DFT results

Compound & Space group & Case & Method & Remark & Result & experiment \\
\hline
Ag2CuBi & Pmm2 & - & GGA-PBE & - & calculated band-gap energy 0.00 eV & - \\
TiSiO4 & P2 & +1.5% axial strain in the [001] direction & rigid-ion Morse (force field) & - & lowest zone-center optical phonon frequency (negative if imaginary) 32.94 1/cm & - \\
AlInGa2O6 & P-3m1 & - & r²SCAN & doubtful & directionally averaged hole effective mass (harmonic mean) 1.810 m_0 & - \\
diamond cubic Sn & - & - & LDA & - & atomic volume 33.0 Å³ per atom & volume = 34.19 Å³/atom (diffraction) \\
BaSrHf2O6 & P4/mmm & (100) plane strained biaxially by +2% & HSE06@PBE & - & calculated min. direct gap 5.564 eV & - \\
LaNbO4 & P-4m2 & - & rSCAN & doubtful & electron band mass 0.73 m_0 & - \\
MnP-type IrSi & Pnma & - & GGA-PBE & - & density of states within about 0.2 eV of the Fermi energy 0.376 states/eV per atom & - \\
zinc blende SiGe & - & - & GGA-PBE & - & atomic volume 22.4 Å³ per atom & - \\
MgCl2 & P42/mnm & - & GLLB-SC & - & calculated min. direct gap 8.321 eV & MgCl2 (R-3m): band gap = 9.2 eV \\
epsilon-LiV2O5 & - & - & r2SCAN+rVV10 & - & net magnetic moment μ 0.12 μ_B/atom & - \\
Nb6BiSb & Pm-3 & applied [001]–[110] shear of +3% & r²SCAN & - & density of states within about 0.2 eV of the Fermi energy 0.419 states/eV per atom; E(ε) − E(0) 3.642 meV per atom; shear stress τ 2.018 GPa & - \\
marcasite-type RuAs2 & - & -0.75% axial strain in the [010] direction & GGA-PBEsol & - & lowest zone-center optical phonon frequency (negative if imaginary) 128.3 1/cm & - \\
rock salt PbTe & Fm-3m & (001) plane strained biaxially by -2% & SevenNet-0 (machine-learned potential) & - & E(ε) − E(0) 9.777 meV per atom; average of the two in-plane principal stresses (tension taken as positive) -2.325 GPa & - \\
In3Al2As5 & Cm & (001) plane strained biaxially by +0.75% & r²SCAN & - & cell length a 13.99 Å; b-axis lattice constant 4.221 Å; unit-cell edge length c 10.27 Å; mass per unit volume 4.887 g/cc; ⟨dNN⟩ 2.534 Å; shortest In–neighbor distance in the first coordination shell 2.622 Å & - \\
Ca5CdO6 & Cm & +1.5% [100] uniaxial strain, lateral dimensions fixed & LDA & - & calculated band-gap energy 2.29 eV & - \\
AuGa & Pnma & - & GGA-PBE & - & density of states within about 0.2 eV of the Fermi energy 0.225 states/eV per atom & - \\